{"compound": "CdGa2SiO6", "space_group": "R3", "method": "DFT-HSE06", "E_f [eV atom⁻¹]": -1.95}
{"compound": "Rb2Cd2F4BrCl", "space_group": "I4mm, tetragonal", "system": "at 0.5 gigapascals", "method": "DFT-r2SCAN", "lowest zone-centre optic mode frequency (negative when imaginary) [1/cm]": 58.87, "average high-frequency dielectric constant": 2.465, "static refractive index n(0) averaged over directions": 1.570, "optical anisotropy Δn (ne − no)": 0.054}
{"compound": "LiZn2AlSe4", "space_group": "I-4, tetragonal", "method": "PET-MAD-S 1.6 (machine-learned potential)", "elastic constant C44 [GPa]": 33.46, "Poisson's ratio νH in the Hill approximation": 0.282, "polycrystalline longitudinal elastic wave velocity vl [km s⁻¹]": 4.389, "speed of sound (shear waves, polycrystal) [km s⁻¹]": 2.420, "Debye temperature from elastic constants [K]": 283.4}
{"compound": "Ca3GeF2", "space_group": "Cmcm, orthorhombic", "method": "DFT-HSE06", "lowest zone-centre optic mode frequency (negative when imaginary) [1/cm]": 62.88}
{"compound": "V4Ni", "space_group": "C2/m, monoclinic", "method": "MS-B86bl", "density of states N(E) averaged over approximately EF ± 0.2 eV [states/eV per atom]": 1.061}
{"compound": "LuBS3", "space_group": "C2/m, monoclinic", "system": "using the LaBS3 cell parameters", "method": "DFT-PBEsol", "lowest zone-centre optic mode frequency (negative when imaginary) [1/cm]": 57.36, "average high-frequency dielectric constant": 7.445, "static refractive index n(0) averaged over directions": 2.729}
{"compound": "SrAu3", "space_group": "R-3m, rhombohedral", "method": "DFT-PBEsol", "E_f [eV atom⁻¹]": -0.49}
{"compound": "Mo3S4Se2", "space_group": "P3m1, trigonal", "system": "using the Zr3S4Se2 cell parameters", "method": "MS-PBEl", "total magnetic moment per atom [μB per atom]": 0.67}
{"compound": "GaAlNP", "space_group": "P3m1, trigonal", "method": "optB88-vdW", "theoretical VBM–CBM gap [eV]": 0.00}
{"compound": "Ti3MoAl4", "space_group": "C2, monoclinic", "method": "BEEF-vdW", "E_f [eV atom⁻¹]": -0.30}
{"compound": "LiSrP", "space_group": "P63/mmc, hexagonal", "method": "DFT (LDA)", "volume [Å³/atom]": 20.9}
{"compound": "AgHg2GaSe4", "space_group": "I-42m", "method": "SevenNet-l3i5 (machine-learned potential)", "elastic constant C44 [GPa]": 18.44, "Poisson's ratio νH in the Hill approximation": 0.364, "polycrystalline longitudinal elastic wave velocity vl [km s⁻¹]": 3.094, "speed of sound (shear waves, polycrystal) [km s⁻¹]": 1.428, "Debye temperature from elastic constants [K]": 157.1}
{"compound": "Nb3N", "space_group": "P-6m2, hexagonal", "method": "HISS", "volume [Å³/atom]": 14.7}
{"compound": "MgHgS2", "space_group": "Pmn21", "method": "DFT-PBEsol", "volume [Å³/atom]": 21.9}
{"compound": "PtAu5", "space_group": "Cmmm, orthorhombic", "method": "EAM (force field)", "remark": "without LO-TO splitting", "highest-frequency Γ mode without LO–TO splitting [1/cm]": 128}
{"compound": "GaAlO3", "space_group": "R3c", "method": "SCAN", "theoretical direct band gap [eV]": 4.802, "lab value": "GaAlO3 (alloy, R-3c): band gap = 6.45 eV (film, XPS energy-loss onset)"}
{"compound": "Ba2TaO4", "space_group": "I4/mmm", "system": "at 6 GPa", "method": "DFT-r2SCAN", "volume change [%]": -4.161}
{"compound": "La2AlSbTe6", "space_group": "Cm, monoclinic", "method": "r²SCAN+D3(BJ)", "hole effective mass (harmonic mean over directions) [m_0]": 0.528}
{"compound": "Al3As2Sb", "space_group": "Imm2", "system": "+4.5% biaxial strain in the (010) plane", "method": "DFT-r2SCAN", "volume [Å³/atom]": 26.7}
{"compound": "RbSnH", "space_group": "P21/m, monoclinic", "method": "DFT-PBEsol", "electron effective mass [m_0]": 0.14}
{"compound": "GaAl3NAs3", "space_group": "R3m, rhombohedral", "method": "DFT-PBEsol", "volume [Å³/atom]": 19.8}
{"compound": "NbMo2Al9", "space_group": "Fmmm, orthorhombic", "method": "DFT-PBEsol", "remark": "without LO-TO splitting", "highest-frequency Γ mode without LO–TO splitting [1/cm]": 403}
{"compound": "Rb3NbSe3Te", "space_group": "R3m, rhombohedral", "method": "DFT (LDA)", "volume [Å³/atom]": 33.7}
{"compound": "L12 NbIr3", "method": "SCAN", "density of states N(E) averaged over approximately EF ± 0.2 eV [states/eV per atom]": 0.334, "average band velocity magnitude at EF [10⁵ m/s]": 6.577}